## ordered CdS₀.₇₅Se₀.₂₅ (Pmn2₁, orthorhombic), lead on the cadmium site (site 1 of 3), substituted fraction x = 1/16
N12 results
remark: doubtful: it includes the strain energy of another functional's geometry
substitution energy: 0.7 eV

## BiB2O4F (P32)
TM results
theoretical widest gap near the Fermi level: 4.564 eV
theoretical gap between filled and empty levels: 4.564 eV
experimental value: band gap 4.43 eV (powder, 295 K, UV-Vis diffuse reflectance)

## CaMnFeSi2 (I-4m2), Cr substituting for Fe, 1 in 5
HSE06 results
remark: doubtful: the cells may be in different spin or electronic states, so their differences needn't come from the stated change
density of states within about 0.4 eV of the Fermi level: 0.315 states/eV per atom
spin polarisation near the Fermi level: 21.82 %
net spin moment of the cell: 31.71 μB
largest spin moment on one atom: 3.659 μB

## CaLa₂Se₄ (P2/m, monoclinic), neutral hydrogen interstitial, relative to the pure elements, supercell of 28 atoms
PET-OMat-S (machine-learned potential) results
formation energy: 0.9 eV

## ZrPtPd₂(0 0 1) slab (Cmcm, orthorhombic), 9.2 Å thick
HSE06 results
density of states within about 0.2 eV of the Fermi level: 0.200 states/eV per atom

## MgTiTa (P4/nmm, tetragonal)
r²SCAN+SOC results
remark: doubtful: it includes the strain energy of another functional's geometry
formation energy: 0.1 eV per atom

## Na₂CdSnCl₆ (R3, rhombohedral), selenium on the chlorine site (site 1 of 2), substituted fraction x = 1/24
ωB97X results
theoretical gap between filled and empty levels: 5.587 eV
net spin moment of the cell: 1 μB
largest spin moment on one atom: 0.271 μB

## Cs₂WOBrCl₄ (I4mm, tetragonal)
r2SCAN results
formation energy: -1.8 eV per atom

## La₃CrAl₃Ge₂(101̄0) slab (P6̄2m, hexagonal), 6.2 Å thick
PBEsol results
surface energy: 1.2 J/m²

## PtAl4Si (R-3m)
PBEsol results
density of states within about 0.4 eV of the Fermi level: 0.332 states/eV per atom

## ZrMoGe(0 0 1) slab (Pnma, orthorhombic), 16.6 Å thick
HSE12s results
density of states within about 0.2 eV of the Fermi level: 0.484 states/eV per atom

## Mn₆Fe₆CoNi₂ (Cm, monoclinic)
MACE-MPA-0 (machine-learned potential) results
shear modulus (Hill average): 75.25 GPa
Young's modulus (Hill average): 188.7 GPa
highest zone-centre vibration of the computed cell: 230.5 cm⁻¹
energy of mixing from Mn2Fe2Ni and Mn2Fe2Co in the R3m structure: 4.991 meV/atom
Poisson's ratio (Hill average): 0.254
longitudinal speed of sound in a polycrystal: 5.177 km/s

## MgAsTe₂Br (C2/m, monoclinic)
PBEsol results
formation energy: -0.6 eV per atom

## 4H-SnS2 (P63mc), B substituting for Sn, 1 in 8
RS-DDH results
theoretical widest gap near the Fermi level: 0.505 eV
theoretical gap between filled and empty levels: 0.000 eV
net spin moment of the cell: 1 μB
largest spin moment on one atom: 0.223 μB
experimental value: undoped SnS2 (4-layer polytype, P63mc): band gap 2.22 eV (optical absorption)

## Ta₂V₃Ni (R3̄m, rhombohedral), neutral nickel monovacancy, 24 atoms/cell
PBEsol results
density of states within about 0.4 eV of the Fermi level: 1.181 states/eV per atom

## RhCoP(1 0 0) slab (P4/nmm, tetragonal), 19.2 Å thick
r²SCAN+rVV10 results
work function: 5.1 eV

## Mg₅SbZn₃S₉ (P1, triclinic), mid pair
HSE06 results
lattice constant a: 8.742 Å
lattice constant b: 8.869 Å
lattice constant c: 11.45 Å
shortest distance between the two Sb atoms: 4.684 Å

## WNbVCrC₃ (Pm, monoclinic)
HSE06 results
formation energy: -0.1 eV per atom

## Au₆In₂Sn (C2/m, monoclinic)
HSE06 results
density of states within about 0.4 eV of the Fermi level: 0.289 states/eV per atom

## Mn₃V₃Si₂ (Pn3̄m, cubic)
LDA results
density of states within about 0.4 eV of the Fermi level: 1.323 states/eV per atom
spin polarisation near the Fermi level: 21.60 %
largest spin moment on one atom: 0.801 μB

## Hf4SnSe8Te2 (P3m1)
MVS results
density of states within about 0.4 eV of the Fermi level: 0.083 states/eV per atom

## MoN2 (P-6m2), V substituting for Mo, 1 in 12
r2SCAN results
lattice constant a: 2.897 Å
lattice constant c: 3.867 Å
mean distance from the doped site to its 6 nearest neighbours: 2.039 Å
change in volume per atom: -0.881 %

## PdAg₃(101̄0) slab (P6₃/mmc, hexagonal), 9.8 Å thick
EAM (force field) results
surface energy: 1.0 J/m²

## Cs2Li2TiSe4 (C222)
r2SCAN results
volume: 31 Å³ per atom

## ZrMoZn₄ (F4̄3m, cubic), niobium on the molybdenum site, substituted fraction x = 1/4
TM results
density of states within about 0.4 eV of the Fermi level: 0.737 states/eV per atom

## AgNCO (P2₁/m, monoclinic), phosphorus on the oxygen site, substituted fraction x = 1/8
DSH results
remark: doubtful
theoretical widest gap near the Fermi level: 1.535 eV

## Hf₂Ir₅Pt (Pbam, orthorhombic)
PBEsol results
density of states within about 0.4 eV of the Fermi level: 0.593 states/eV per atom

## CeCr2CSi2 (P4/mmm)
PBEsol results
density of states within about 0.4 eV of the Fermi level: 1.270 states/eV per atom

## HfNbSn(1 0 0) slab (I4/mmm, tetragonal), 6.0 Å thick
r²SCAN+SOC results
density of states within about 0.2 eV of the Fermi level: 1.169 states/eV per atom

## Al2InSb3 (Cmc21)
PET-OMAD-S+D3(BJ) (machine-learned potential) results
shear modulus (Hill average): 23.19 GPa
Young's modulus (Hill average): 60.64 GPa
energy of mixing from InSb and AlSb in the P63mc structure: -0.748 meV/atom
Poisson's ratio (Hill average): 0.307
Vickers hardness (empirical estimate): 3.502 GPa
longitudinal speed of sound in a polycrystal: 4.094 km/s

## HfSnPtSe₆, antimony on the tin site in a sheet, substituted fraction x = 1/4
HSE06 results
electron affinity: 5.3 eV

## Sc6Se5S (C2/m), neutral Sc-on-Se antisite (site 2 of 3), 36-atom cell, from the pure elements
MACE-MPA-0 (machine-learned potential) results
formation energy: 5.2 eV